DFT results

At the RPBE level, a (001)-oriented surface of TiGe2O6 (C2, #5) (thickness t = 5.8 Å) shows an ionization energy of 7.10 eV.

At the PBEsol level, InGa3P2Sb2 (Fmm2, #42) shows a formation energy from the elements of -0.16 eV/atom.

At the HSE06@PBE level, the (001) surface of alpha-cristobalite GeO2 (P41212) (9.0 Å film) shows a calculated direct band gap of 3.795 eV. In the lab, bulk GeO2 (rutile, P42/mnm) shows a band gap of 4.6 eV (single crystal, spectroscopic ellipsometry).

According to PBE, TiTaO4 (Pmma) (remark: doubtful) has a density of states within about 0.4 eV of the Fermi energy of 0.323 states/eV per atom.

According to PBE, HfTiSi4 (F222, #22) has a formation energy from the elements of -0.51 eV/atom.

According to r2SCAN, a substitutional Au impurity at the Ni site (site 1 of 2) in CoNi3Si8 (Cmmm, #65) (1 out of 6) has a density of states within about 0.4 eV of the Fermi energy of 0.231 states/eV per atom.

At the LDA level, a (11-20)-oriented surface of HfOTe (P3m1, #156) (thickness t = 8.8 Å) shows a CBM depth below vacuum of 4.71 eV.

According to r2SCAN, Ag (Fm-3m) (remark: doubtful: the k-mesh, or the interpolation on it, may be too coarse) has a density of states within about 0.4 eV of the Fermi energy of 0.296 states/eV per atom.